Calculated properties

compound; symmetry; system; experiment; method; result
silver gallium telluride (AgGaTe2); I-42d; ε_biax = +1.5% in the (001) plane, all other strains zero; unstrained AgGaTe2 (I-42d): band gap 1.15 eV; r2SCAN0; theoretical lowest direct band-gap energy E_dir 1.908 eV
CsInZnSe2; Cmme; -; -; PBEsol; V/N 33 A^3/atom
In2AlSb3; Cm; -; -; SevenNet-0 (machine-learned potential); V/N 34 A^3/atom
Cs2ScAlC4O12; P-1; -; -; HSE06; theoretical E_g 6.1 eV
AuGaBrI3; P1; -; -; optB88-vdW; V/N 38 A^3/atom
CuInSe2; R-3m; -; CuInSe2 (I-42d): volume 24.24 Å³/atom (diffraction); SevenNet-l3i5 (machine-learned potential); V/N 21 A^3/atom
CoIr4Zn; P4/mmm; -; -; rVV10; net spin moment 0.2 μB/atom
cubic antiperovskite Ba3SnO; -; -; -; LC-ωPBE; theoretical lowest direct band-gap energy E_dir 3.486 eV
SnZn3; Pm-3m; -; -; PBEsol; V/N 17 A^3/atom
titanium dioxide(B); C2/m; +1% uniaxial deformation along [100]; -; GFN1-xTB (tight binding); "E_strained − E_unstrained 0.559 meV per atom; uniaxial stress (tension positive) 1.673 GPa"
Zn2GaPN4; I-4; -; -; HSE06; V/N 11 A^3/atom
Fe3GaN; Cmcm; (001)-plane biaxial strain: +1.5%; -; PET-OMat-S (machine-learned potential); "E_strained − E_unstrained 3.374 meV per atom; average in-plane stress (tensile positive) 3.149 GPa"